Computed values

[rev-vdW-DF2] 1T-VTe2, spins alternating (10-10) planes: mean atomic volume = 24.7 Å³ per atom; vs observed: VTe2 (C2/m): volume = 24.47 Å³/atom (diffraction)
[r²SCAN] Zr4Pd5In in P4/mmm: mean atomic volume = 18.5 Å³ per atom
[PET-MAD-S 1.6 (machine-learned potential)] SnSiAs2 in I-42d: mean atomic volume = 24.4 Å³ per atom
[PET-MAD-S 1.6 (machine-learned potential)] Cd4Te3Se in P-43m, -0.8% biaxial strain in the (001) plane: mean atomic volume = 33.4 Å³ per atom
[MACE-MPA-0+D3(BJ) (machine-learned potential)] β-TeO2, -3% biaxial strain in the (001) plane: mean atomic volume = 15.3 Å³ per atom; vs observed: unstrained TeO2 (Pbca): volume = 15.36 Å³/atom (diffraction)
[r2SCAN+D3(BJ)] BiSbS4 in P1, P1 order with 60% unlike pairs: mean atomic volume = 23.9 Å³ per atom
[HSE06] CdSnMg2Se4 in C2/m, -1.5% biaxial strain in the (010) plane: mean atomic volume = 22.4 Å³ per atom
[HSE06+D3(BJ)] C12H16CdN2O8 in C2/m, at 3 GPa: mean atomic volume = 8.5 Å³ per atom; vs observed: C12H16CdN2O8 (C2/m) at ambient pressure: volume = 9.86 Å³/atom (293 K, diffraction)
[r²SCAN] monoclinic BiBaO3 in C2/m, +1.5% uniaxial strain along [001]: mean atomic volume = 16.7 Å³ per atom; vs observed: unstrained BiBaO3 (C2/m): volume = 16.51 Å³/atom (diffraction)
[PET-OMat-S+D3(BJ) (machine-learned potential)] Zn3Cd3SSe5 in P3m1: mean atomic volume = 25.0 Å³ per atom
[PBEsol] Al7Cu6Co in P2/m: mean atomic volume = 12.6 Å³ per atom
[r²SCAN] Be3Pb3S2Se4 in Cm, -0.75% uniaxial strain along [010]: mean atomic volume = 25.1 Å³ per atom
[PET-OMat-S (machine-learned potential)] Au3Mo4O12 in Im-3, -2% biaxial strain in the (001) plane: mean atomic volume = 12.3 Å³ per atom
[LDA] CsCl-type RuV, -1.2% uniaxial strain along [111]: mean atomic volume = 12.9 Å³ per atom; vs observed: unstrained RuV (Pm-3m): volume = 13.37 Å³/atom (diffraction)
[LDA] PbSn3Te4 in Pm-3m: mean atomic volume = 30.5 Å³ per atom
[EAM (force field)] Cu2Ni2Co3 in C2/m: mean atomic volume = 11.3 Å³ per atom
[WC] ZnNiY2 in P4/mmm: mean atomic volume = 19.9 Å³ per atom
[HSE06] SnGe2C3Si2 in P1, +1.2% biaxial strain in the (001) plane: mean atomic volume = 14.4 Å³ per atom
[r²SCAN] Ni6Ti4ScMg in I4/mmm, -1.6% uniaxial strain along [110]: mean atomic volume = 13.9 Å³ per atom
[r²SCAN] Sn2Nb in P6422: mean atomic volume = 20.7 Å³ per atom; vs observed: Sn2Nb (Fddd): volume = 22.12 Å³/atom (diffraction)
[PET-OMat-S (machine-learned potential)] PdPt5 in P4/mmm: mean atomic volume = 15.6 Å³ per atom
[r²SCAN] D022 Al3V: mean atomic volume = 14.4 Å³ per atom
[PBEsol] delta-SnAu, -0.75% uniaxial strain along [0001]: mean atomic volume = 22.4 Å³ per atom; vs observed: unstrained SnAu (P63/mmc): volume = 22.35 Å³/atom (diffraction)
[PBEsol] V2CaO6 in C2/m: mean atomic volume = 12.1 Å³ per atom